First-principles data

* orthorhombic NaPdF$_{3}$ (Cmcm): DFT-PBE mean atomic volume 18.2 Å³ per atom
* orthorhombic Cs$_{2}$SnO$_{2}$S (Cmcm): r2SCAN+rVV10 mean atomic volume 24.3 Å³ per atom
* Cs3TaS4 (Pnma): r2SCANh mean atomic volume 36.7 Å³ per atom; vs measured: volume = 35.46 Å³/atom (153 K, diffraction)
* LaReC (P42/mmc): DFT-PBE mean atomic volume 19.4 Å³ per atom
* monoclinic LiNi$_{3}$O$_{4}$ (C2/m): r2SCAN+U mean atomic volume 8.8 Å³ per atom
* trigonal BaSiB$_{2}$O$_{6}$ (P3$_{2}$): DFT-r2SCAN mean atomic volume 10.7 Å³ per atom
* LiBe2BO4 (I-42m): DFT-r2SCAN mean atomic volume 6.9 Å³ per atom
* Pd2As (Cmc21): DFT-r2SCAN mean atomic volume 15.6 Å³ per atom; vs measured: volume = 14.98 Å³/atom (diffraction)
* trigonal K$_{3}$SeS$_{2}$ (P31m): r2SCAN+rVV10 mean atomic volume 31.0 Å³ per atom
* monoclinic Cs$_{4}$SnF$_{6}$ (Cm): r2SCAN+rVV10 mean atomic volume 24.1 Å³ per atom
* double perovskite Ca2CoReO6: DFT-PBE mean atomic volume 11.6 Å³ per atom
* monoclinic BaLaBr$_{5}$ (P2$_{1}$/m): r2SCAN+rVV10 mean atomic volume 35.7 Å³ per atom
* Li2BeF4 (Fd-3m): DFT-HSE06 mean atomic volume 8.3 Å³ per atom; vs measured: Li2BeF4 (R-3): volume = 10.82 Å³/atom (diffraction)
* rhombohedral BaZr(BO$_{3}$)$_{2}$ (R$\bar{3}$): r2SCAN+rVV10 mean atomic volume 12.9 Å³ per atom; vs measured: BaZr(BO3)2 (R3c): volume = 13.07 Å³/atom (diffraction)
* NiPd (P4/nmm): DFT-PBEsol mean atomic volume 12.6 Å³ per atom
* orthorhombic BiSb$_{3}$Cl$_{2}$ (Pnma): HSEsol mean atomic volume 32.4 Å³ per atom
* TlBOF2 (Pnma): DFT-PBE mean atomic volume 15.6 Å³ per atom
* monoclinic NbOBr$_{2}$ (C2): HSE06+D3 mean atomic volume 22.0 Å³ per atom
* K4Cu4Sn5Sb7 (R3m): DFT-r2SCAN mean atomic volume 29.6 Å³ per atom
* cubic Tl$_{2}$ReBr$_{6}$ (Fm$\bar{3}$m): DFT-r2SCAN mean atomic volume 31.2 Å³ per atom
* monoclinic GaTaO$_{4}$ (C2/m): r2SCAN+rVV10 mean atomic volume 12.3 Å³ per atom
* rhombohedral BaCl$_{3}$ (R$\bar{3}$m): DFT-PBE mean atomic volume 27.2 Å³ per atom
* pyrite-type CoPS: DFT-PBE mean atomic volume 13.2 Å³ per atom
* trigonal MnRhBi$_{2}$ (P$\bar{3}$m1): r2SCAN+rVV10 mean atomic volume 22.3 Å³ per atom
* Co4Fe3Cr5S16 (P2): DFT-r2SCAN mean atomic volume 17.3 Å³ per atom
* Pa2O5 (Ima2): r2SCAN+rVV10 mean atomic volume 12.2 Å³ per atom
* AgMg2F7 (P-1): DFT-r2SCAN mean atomic volume 15.0 Å³ per atom
* monoclinic SiH$_{3}$F$_{3}$·H$_{2}$O (P2$_{1}$): r2SCAN+D4 mean atomic volume 10.3 Å³ per atom
* hexagonal MnOs (P6$_{3}$/mmc): DFT-r2SCAN mean atomic volume 13.6 Å³ per atom
* orthorhombic V$_{2}$OF$_{3}$ (Cmcm): DFT-r2SCAN mean atomic volume 11.5 Å³ per atom
* orthorhombic Cs$_{2}$AgAlC$_{6}$ (Amm2): DFT-r2SCAN mean atomic volume 22.8 Å³ per atom
* orthorhombic K$_{2}$AgVSe$_{4}$ (Fddd): DFT-PBE mean atomic volume 30.2 Å³ per atom; vs measured: volume = 28.67 Å³/atom (diffraction)